Simulation summary

## TiN, film with its surfaces parallel to the (110) planes, ~8 Å thick, outermost Ti replaced by Zr
PBE+rVV10L results
work function Φ: 3.45 eV

## Mg2Zn3CdO6 (space group Cm)
LDA results
electron effective mass: 0.21 m0

## TaNbAsP (space group Imm2), (1 0 0) facet, film thickness 8.3 Å
LDA results
mean nearest-neighbor separation: 2.471 Å
geometric slab thickness excluding atomic radii: 6.893 Å
shortest nearest-neighbor distance: 2.342 Å

## L10 NiFe, (1 1 0) facet, film thickness 8.7 Å
GGA-PBEsol results
mean nearest-neighbor separation: 2.439 Å
geometric slab thickness excluding atomic radii: 6.963 Å
shortest nearest-neighbor distance: 2.422 Å

## GeSi2C2Sn (space group Cm), (0 1 0) facet, film thickness 3.5 Å
GGA-PBEsol results
E_vac − E_CBM: 3.73 eV

## Al2SeS, neutral V(Se) defect in a sheet, 36-site supercell
PBE+D3 results
remark: doubtful
E_vac − E_CBM: 4.18 eV

## anatase-type ZrO2, (0 0 1) facet, film thickness 8.0 Å
optB88-vdW results
E_vac − E_CBM: 2.81 eV
measured: ZrO2 (phase not stated): electron affinity = 2.5 eV

## Ca2NBr (space group R-3m), (11-20) facet, film thickness 3.7 Å
PBE+D4 results
E_vac − E_CBM: 1.84 eV

## Cd4MgZn3Te8 (space group I-4m2)
GGA-PBEsol results
average volume per atom: 31.4 Å^3/atom

## HfTiSi2 (space group R-3m), (11-20) facet, film thickness 3.8 Å
GGA-PBE results
density of electronic states g(E) within roughly 0.2 eV on either side of the Fermi level: 1.183 states/eV per atom

## Ga3AsSb2 (space group Imm2), (0 1 0) facet, film thickness 12.9 Å
PBEsol+D3(BJ) results
remark: doubtful: it includes the strain energy of another functional's geometry
specific surface energy: 0.82 J/m²

## YTaGa6 (space group I4mm), (100) surface, 8.0 Å film
r²SCAN results
remark: doubtful: it includes the strain energy of another functional's geometry
specific surface energy: 1.12 J/m²

## Na2MgSn (space group P63/mmc), with +1.5% equibiaxial strain applied parallel to (0001)
GGA-PBEsol results
a: 5.095 Å
unit cell dimension c: 9.915 Å
measured: unstrained Na2MgSn (P63/mmc): a = 5.049, c = 10.095 Å (single crystal, single-crystal X-ray diffraction)

## Si2GeO6 (space group C222)
r2SCAN+D3(BJ) results
average volume per atom: 14.4 Å^3/atom

## NaLaOSe (space group R3m)
r²SCAN results
calculated largest energy gap near the Fermi level: 2.725 eV
calculated electronic gap between occupied and empty levels: 2.725 eV

## LiIrGa2 (space group I4/mmm), neutral Ir-on-Li antisite, under +1.5% of biaxial strain in the (001) plane, 32-atom cell, from the pure elements
PET-OMAD-S (machine-learned potential) results
formation enthalpy: 0.14 eV

## SbAs4 (space group C2/m), Bi(Sb) defect, site fraction 1/6
GGA-PBEsol results
density of electronic states g(E) within roughly 0.4 eV on either side of the Fermi level: 0.164 states/eV per atom

## ScAgGe (space group P31m), neutral Ag(i) defect, supercell size: 27 atoms, reference: pure elements
r2SCAN+D3(BJ)-ATM results
remark: doubtful: it includes the strain energy of another functional's geometry
formation enthalpy: 3.48 eV

## Co3Pd (space group Imm2), (1 0 0) facet, film thickness 7.7 Å
GGA-PBEsol results
density of electronic states g(E) within roughly 0.2 eV on either side of the Fermi level: 1.128 states/eV per atom
spin polarisation near the Fermi level: -82.09 %
maximum local spin moment: 1.981 μB

## Zn3SeTe2 (space group Imm2), (1 0 0) facet, film thickness 4.2 Å
GGA-PBEsol results
specific surface energy: 0.29 J/m²

## In2AlP3 (space group Cc), (0 1 0) facet, film thickness 7.0 Å
r²SCAN results
mean nearest-neighbor separation: 2.397 Å
geometric slab thickness excluding atomic radii: 5.459 Å
shortest nearest-neighbor distance: 2.275 Å

## LiRhAl2 (space group Fm-3m), Cd(Al) defect, site fraction 1/16
PET-OMat-S (machine-learned potential) results
substitution energy E_sub: 1.13 eV

## CuSnO2 (space group P4mm), 2D sheet, 2 monolayers
LDA results
remark: doubtful
work function Φ: 5.58 eV

## Zn3CdSe2S2 (space group Pm)
GGA-PBEsol results
formation energy: -0.68 eV atom⁻¹